r²SCAN run on ordered In0.25Ga0.75As (space group P3m1) finished: atomic volume = 24.2 Å3/atom
GGA-PBEsol run on ordered Sn0.5Ge0.5O2 (space group Cmmm) finished: atomic volume = 10.8 Å3/atom
GGA-PBEsol run on BaSnZr2O6 (space group Pmm2) finished: atomic volume = 14.5 Å3/atom
GGA-PBEsol run on Ir2Co3Si10 (space group R-3m) finished: atomic volume = 13.5 Å3/atom
PET-OMat-S (machine-learned potential) run on cubic perovskite TiCaO3 finished: atomic volume = 11.8 Å3/atom; vs experiment: TiCaO3 (Pnma): volume = 11.17 Å³/atom (298 K, diffraction)
GGA-PBE run on Sc3LuO6 (space group R3) finished: atomic volume = 12.2 Å3/atom
rev-vdW-DF2 run on ordered Ga0.5Al0.5N (space group R3m) finished: atomic volume = 11.2 Å3/atom
PET-OMat-S (machine-learned potential) run on Zr2TiMoSi8 (space group P2), +2% uniaxial strain along [100] finished: atomic volume = 15.3 Å3/atom
WC run on Si (space group Pm-3m) finished: atomic volume = 16.0 Å3/atom; vs experiment: Si (Fd-3m): volume = 20.02 Å³/atom (298 K, diffraction)
GGA-PBEsol run on Ga2CdGeN4 (space group I-4), -1.5% biaxial strain in the (001) plane finished: atomic volume = 12.0 Å3/atom
GGA-PBE run on PbSnAg2I6 (space group P4/m) finished: atomic volume = 43.8 Å3/atom
PET-MAD-S 1.6 (machine-learned potential) run on CrLiCsO4 (space group F-43m), +1.5% biaxial strain in the (111) plane finished: atomic volume = 19.3 Å3/atom